Computed values

Task: estimate the r²SCAN result for Hf11Ru in Immm.
Answer: mean atomic volume 21.3 A^3/atom

Experimentally, unstrained HfO4Si (I41/amd) has a volume of 10.73 Å³/atom (diffraction).
Q: What does r²SCAN give for HfO4Si in #216 (+2.4% axial strain in the [110] direction)?
A: The mean atomic volume is 23.0 A^3/atom.

Q: What does HSE give for Mo3Pt5 in #123?
A: The mean atomic volume is 15.0 A^3/atom.

Task: estimate the TM result for GeSe2Sn in #12 (-2% axial strain in the [0001] direction).
Answer: mean atomic volume 23.8 A^3/atom

Task: estimate the r²SCAN result for Li3NaNb4O12 in #229.
Answer: mean atomic volume 12.2 A^3/atom

Task: estimate the TM result for AsGa4PSb2 in #38 (remark: doubtful: the cell isn't fully relaxed).
Answer: mean atomic volume 24.6 A^3/atom

Task: estimate the PET-OMAD-S (machine-learned potential) result for Pb5ZnSeTe5 in P3m1.
Answer: mean atomic volume 30.7 A^3/atom

Task: estimate the GGA-PBEsol result for HfTa2SiC4 in R3m.
Answer: mean atomic volume 10.7 A^3/atom

Task: estimate the r²SCAN result for Fe2Ga2Ir2VZr in #115.
Answer: mean atomic volume 14.0 A^3/atom

Q: What does r²SCAN give for Bi2Sb6Sn3 in #160?
A: The mean atomic volume is 31.0 A^3/atom.

Q: What does r²SCAN give for C4CrMo2W in #44 (ordered Imm2 structure with 67% unlike-atom pairs)?
A: The mean atomic volume is 9.9 A^3/atom.

Task: estimate the MACE-MPA-0 (machine-learned potential) result for CuO8P2Zn2 in #2 (-3.6% (100) biaxial strain).
Answer: mean atomic volume 11.2 A^3/atom

Task: estimate the BEEF-vdW result for Ag7Zn in #225.
Answer: mean atomic volume 18.2 A^3/atom

Q: What does MACE-MPA-0 (machine-learned potential) give for Ir3Re2Zn in #123?
A: The mean atomic volume is 14.5 A^3/atom.

Q: What does HSE give for BaSrW2O8 in I-4?
A: The mean atomic volume is 15.9 A^3/atom.

Q: What does MACE-MPA-0 (machine-learned potential) give for Ti2W7 in #164 (+1.2% axial strain in the [1-100] direction)?
A: The mean atomic volume is 16.1 A^3/atom.

Task: estimate the GGA-PBEsol result for Al4As2CdP2S in #6 (-0.75% (001) biaxial strain).
Answer: mean atomic volume 21.9 A^3/atom

Q: What does SevenNet-l3i5 (machine-learned potential) give for BiSSc2 in #166?
A: The mean atomic volume is 22.3 A^3/atom.

Q: What does r²SCAN give for CsAsH in C2/m?
A: The mean atomic volume is 29.7 A^3/atom.

Task: estimate the HSE result for Ag2CuGa2 in #107.
Answer: mean atomic volume 16.2 A^3/atom

Task: estimate the PET-OMAD-S (machine-learned potential) result for HfWO5 in C2/m.
Answer: mean atomic volume 14.0 A^3/atom

Task: estimate the MACE-MPA-0 (machine-learned potential) result for Ba2BrKO6 in #148 (remark: doubtful).
Answer: mean atomic volume 15.5 A^3/atom

Q: What does GFN1-xTB (tight binding) give for BAl4P4As in I-4?
A: The mean atomic volume is 19.2 A^3/atom.

Q: What does PET-OMat-S (machine-learned potential) give for HgCd6S7 in R3m?
A: The mean atomic volume is 26.3 A^3/atom.

Task: estimate the r²SCAN result for AlGeHf in #63.
Answer: mean atomic volume 17.7 A^3/atom

Q: What does rev-vdW-DF2 give for MoS2Se2V in #160 (-1.6% (0001) biaxial strain)?
A: The mean atomic volume is 18.4 A^3/atom.

Task: estimate the GGA-PBEsol result for Ti5Cu3Co2 in P3m1.
Answer: mean atomic volume 13.6 A^3/atom

Q: What does MEAM (force field) give for AlPd7 in #139?
A: The mean atomic volume is 14.3 A^3/atom.

Q: What does r2SCAN+rVV10 give for Ge5Mg2O8Zn in #99 (external pressure of 1 GPa)?
A: The mean atomic volume is 13.3 A^3/atom.

Task: estimate the GGA-PBEsol result for Co3Ni in #221 (external pressure of 8 GPa).
Answer: mean atomic volume 10.1 A^3/atom

As measured, BaGePt (P213) has a volume of 25.59 Å³/atom (diffraction).
Task: estimate the r²SCAN result for BaGePt in #198.
Answer: mean atomic volume 26.1 A^3/atom

Q: What does GGA-PBEsol give for MgRh2Ta in #123?
A: The mean atomic volume is 15.4 A^3/atom.